Calculated properties

Task: estimate the rev-vdW-DF2 result for yttrium tantalate (YTaO₄) in P4/nbm (remark: doubtful: it includes the strain energy of another functional's geometry).
Answer: formation energy per atom -3.5 eV per atom
Experiment gives YTaO4 (M' monoclinic, P2/c) a formation enthalpy of -2067 kJ/mol (powder, 298 K, oxide melt solution calorimetry with literature oxide enthalpies).

Q: What does M06-HF give for In₂AlN₃ in P3m1 (-1% equibiaxial strain in (0001))?
A: The theoretical energy band gap is 7.6 eV.

Task: estimate the vdW-DF2 result for Hf₃PtS₃Se₅ in P3m1.
Answer: orientationally averaged effective hole mass (harmonic average) 0.300 m0

Q: What does HSE06 hybrid DFT give for Au₂In₂B in Immm (at the lattice parameters of Ir₂In₂B)?
A: The theoretical energy band gap is 0.0 eV.

Task: estimate the DFT (PBEsol) result for Pb₂TiNbO₆ in P4/mmm (+2% equibiaxial strain in (001)).
Answer: atomic volume 13 Å3/atom

Task: estimate the r²SCAN+D3(BJ)-ATM result for KBiTi₂O₆ in P4mm.
Answer: formation energy per atom -2.7 eV per atom

Task: estimate the r²SCAN+rVV10 result for SrCu₂Ga₃ in P6/mmm.
Answer: N(E) within ~0.2 eV of EF 0.268 states/eV per atom

Task: estimate the WC result for KAg2Cu3P2 in R-3m (remark: doubtful: it includes the strain energy of another functional's geometry).
Answer: formation energy per atom -0.1 eV per atom